Computed values

C31H19N3 in Cc, under 3 GPa | DFT-LDA | electron effective mass m* 4.07 m₀
NiSnCl6 in R-3 | SevenNet-0 (machine-learned potential) (remark: without LO-TO splitting) | highest phonon wavenumber at q = 0 (without LO–TO splitting) 274 1/cm
Ba2ZnF6 in I4/mmm | v2-sregTM | theoretical bandgap energy 4.96 eV
SnHg2ZnTe4 in R3m | hybrid DFT (HSE06) (remark: doubtful: it includes the strain energy of another functional's geometry) | formation energy per atom -0.19 eV per atom
ScTa3O9 in Pnma | DFT (r2SCAN) | volume per atom 11.2 A^3/atom
cubic lanthanum aluminium oxide in Pm-3m | DFT (PBEsol) | theoretical min. direct gap 3.525 eV; vs measured: LaAlO3 (R-3c): band gap = 5.6 eV (single crystal, optical measurement)
Pt3CuAl2 in P3m1 | DFT (r2SCAN) | elastic modulus C33 332.3 GPa | elastic modulus C44 56.02 GPa | Poisson's ratio ν_H in the Hill approximation 0.364 | v_L (polycrystal) 4.354 km/s | polycrystalline shear wave velocity 2.011 km/s | elastic Debye temperature θ_D 276.6 K
ordered Hf0.5Ti0.5NiCuIn in P-4m2, P-4m2 site ordering, fraction of unlike pairs = 67% | DFT (PBEsol) | theoretical bandgap energy 0.00 eV
ordered Mg0.4Zn0.6S0.4Te0.6 in R3m | DFT (PBEsol) | lowest optical-branch frequency at the BZ center (negative for an imaginary mode) 24.82 1/cm
Nb3Al2Mo4 in P-3m1 | DFT (PBEsol) (remark: without LO-TO splitting) | highest phonon wavenumber at q = 0 (without LO–TO splitting) 311 1/cm
InGaS3 in Cmc21, +0.5% uniaxial strain parallel to [001] | r²SCAN+D3(BJ) | volume per atom 22.3 A^3/atom
SrZn3Ga in I4mm | WC | electronic DOS in a window of about ±0.2 eV centered on the Fermi energy 0.453 states/eV per atom
FeRh2Al3 in P4/mmm | OFR2 | theoretical bandgap energy 0.00 eV
LiHgPS4 in I-4 | r²SCAN+rVV10 | theoretical bandgap energy 2.75 eV
TiGeO4 in I-4, ε_biax = +1.5% in the (001) plane, all other strains zero | hybrid DFT (HSE06) | average nearest-neighbor distance 1.743 Å | minimum first-shell distance around O 1.734 Å | first-shell O bond distance (max.) 1.791 Å
V2PdPtGe2 in Pmc21 | MACE-MPA-0 (machine-learned potential) (remark: not the ground state) | G_VRH 63.05 GPa | isotropic Young's modulus in the Voigt–Reuss–Hill (VRH) scheme 167.8 GPa | Poisson's ratio ν_H in the Hill approximation 0.331 | v_L (polycrystal) 4.939 km/s | polycrystalline shear wave velocity 2.483 km/s | elastic Debye temperature θ_D 337.3 K